{"compound": "magnesium zinc oxide (MgZn₂O₃)", "space_group": "P6₃mc", "method": "r2SCAN", "directionally averaged hole effective mass (harmonic mean) [m_e]": 1.060}
{"compound": "MgCd₃S₂Se₂", "space_group": "Cmm2", "method": "r2SCAN", "ΔHf [eV/atom]": -1.0}
{"compound": "CsCl-type AgLi", "space_group": "Pm3̄m", "method": "PBEsol", "bulk modulus K [GPa]": 52}
{"compound": "Sr2RuHfO6", "space_group": "P4/mmm", "system": "at 8 GPa", "method": "LAK", "mean atomic volume [Å³/atom]": 13}
{"compound": "ZrWGa₆ intermetallic", "space_group": "C2/m", "system": "+2% biaxial strain in the (010) plane, other dimensions held", "method": "vdW-DF-cx", "theoretical band-gap energy [eV]": 0.0}
{"compound": "CaPb intermetallic", "space_group": "P4/mmm", "method": "LDA", "density of states within about 0.4 eV of the Fermi energy [states/eV per atom]": 0.395}
{"compound": "Al₄Se₃S", "space_group": "P3m1", "method": "PBEsol+D3", "min. optical phonon freq. at Γ (imag. as negative) [cm⁻¹]": 25.49}
{"compound": "Ru₂Co₂Cu₃Al₇ intermetallic", "space_group": "P4mm", "system": "at 9 GPa", "method": "PBE", "ΔV/V0 [%]": -5.157}
{"compound": "rubidium lead iodide (RbPb₂I₅)", "space_group": "I4/mcm", "method": "PBEsol", "directionally averaged hole effective mass (harmonic mean) [m_e]": 0.895}
{"compound": "gallium(III) arsenide", "space_group": "P6₃mc", "system": "on the lattice of GaP", "method": "HSE06", "theoretical band-gap energy [eV]": 1.8, "experiment": "unstrained GaAs (F-43m): band gap 1.4 eV (300 K)"}
{"compound": "La2YLuO6", "space_group": "P3m1", "system": "+0.5% uniaxial strain along [0001]", "method": "MACE-MPA-0 (machine-learned potential)", "mean atomic volume [Å³/atom]": 15}
{"compound": "Pt₄GeSi", "space_group": "C2/m", "method": "PBE", "density of states within about 0.2 eV of the Fermi energy [states/eV per atom]": 0.249}
{"compound": "CrMoN2", "space_group": "P4/mmm", "method": "MACE-MPA-0 (machine-learned potential)", "remark": "without LO-TO splitting", "highest Γ-point phonon frequency [cm⁻¹]": 349}
{"compound": "Mo₃WS₅Se₃", "space_group": "Cm", "system": "+1.6% biaxial strain in the (100) plane", "method": "PBE+D3(BJ)", "directionally averaged hole effective mass (harmonic mean) [m_e]": 0.702, "ΔE vs. the undeformed cell [meV atom⁻¹]": 7.324, "mean in-plane stress σ∥ (positive = tensile) [GPa]": 3.931}
{"compound": "zinc-blende SnSi", "system": "-1.5% biaxial strain in the (111) plane", "method": "PBE+D3", "mean atomic volume [Å³/atom]": 27}
{"compound": "Fe2CoMn", "space_group": "P4/mmm", "system": "on the lattice of Fe2CoPd", "method": "PBEsol", "theoretical band-gap energy [eV]": 0.0}
{"compound": "niobia", "space_group": "I4/mmm", "method": "SevenNet-0 (machine-learned potential)", "mean atomic volume [Å³/atom]": 20, "experiment": "Nb2O5 (C2/c): volume 11.91 Å³/atom (diffraction)"}
{"compound": "zinc-blende cadmium selenide", "system": "-1.5% uniaxial strain along [001]", "method": "vdW-DF-C09", "remark": "without LO-TO splitting", "highest Γ-point phonon frequency [cm⁻¹]": 180, "experiment": "unstrained CdSe (zincblende, F-43m): zone-centre TO phonon 169 cm⁻¹ (300 K)"}
{"compound": "LaYCo₆Sn₄ intermetallic", "space_group": "P6/mmm", "method": "PET-OMat-S (machine-learned potential)", "min. optical phonon freq. at Γ (imag. as negative) [cm⁻¹]": -57.83}
{"compound": "MoSbI", "space_group": "P6̄m2", "method": "r2SCAN", "density of states within about 0.2 eV of the Fermi energy [states/eV per atom]": 1.046}
{"compound": "Al₈As₇Sb", "space_group": "Pm", "system": "-1% biaxial strain in the (001) plane", "method": "PBEsol", "min. optical phonon freq. at Γ (imag. as negative) [cm⁻¹]": 50.82}
{"compound": "Be₃HgS₂Se₂", "space_group": "Pmm2", "system": "-1% biaxial strain in the (010) plane", "method": "r2SCAN", "mean atomic volume [Å³/atom]": 18}
{"compound": "zinc tin nitride", "space_group": "R3m", "method": "PBE+D3(BJ)", "remark": "without LO-TO splitting", "highest Γ-point phonon frequency [cm⁻¹]": 617}
{"compound": "titanium tin oxide (TiSnO)", "space_group": "P3m1", "method": "PBEsol", "ΔHf [eV/atom]": -1.6}
{"compound": "KCoAsO4", "space_group": "R-3", "method": "PBE+U", "lattice parameter a [Å]": 5.109, "unit-cell edge length c [Å]": 29.05, "experiment": "a = 5.04, c = 28.764 Å (295 K, powder XRD)"}
{"compound": "MgTe", "space_group": "Fm-3m", "method": "PBE", "density ρ [g/cm3]": 4.735, "average nearest-neighbor distance [Å]": 2.986, "lattice parameter a [Å]": 5.973, "average distance from the Mg site to its 2 nearest neighbors [Å]": 2.986, "experiment": "MgTe (wurtzite, P63mc): density 3.85 g/cm³"}
{"compound": "MgSnO3", "space_group": "R32", "method": "PBEsol", "remark": "doubtful: it includes the strain energy of another functional's geometry", "ΔHf [eV/atom]": -2.2}
{"compound": "Sb₂SeTe₂", "system": "sheet", "method": "PBE", "remark": "doubtful", "electron affinity χ [eV]": 4.3}
{"compound": "Al6P5As", "space_group": "Cm", "method": "GFN1-xTB (tight binding)", "min. optical phonon freq. at Γ (imag. as negative) [cm⁻¹]": 72.80}
{"compound": "Mg2InVO6", "space_group": "Cc", "method": "PET-OMAD-S (machine-learned potential)", "polycrystalline shear modulus in the Voigt-Reuss-Hill approximation [GPa]": 33.08, "isotropic Young's modulus in the Voigt–Reuss–Hill (VRH) scheme [GPa]": 89.46, "polycrystalline Poisson's ratio ν (Hill average)": 0.352, "speed of sound (longitudinal, polycrystalline) [km/s]": 5.782, "transverse wave speed cT in a polycrystalline solid [km/s]": 2.763, "θD from elastic constants [K]": 405.3}
{"compound": "bismuth tantalate", "space_group": "Cmmm", "system": "started as P2/m", "method": "PBEsol", "ΔHf [eV/atom]": -2.1}
{"compound": "selenium", "space_group": "Pm3̄m", "system": "+2.4% biaxial strain in the (001) plane", "method": "MACE-MPA-0 (machine-learned potential)", "ΔE vs. the undeformed cell [meV atom⁻¹]": 8.276, "mean in-plane stress σ∥ (positive = tensile) [GPa]": 2.436}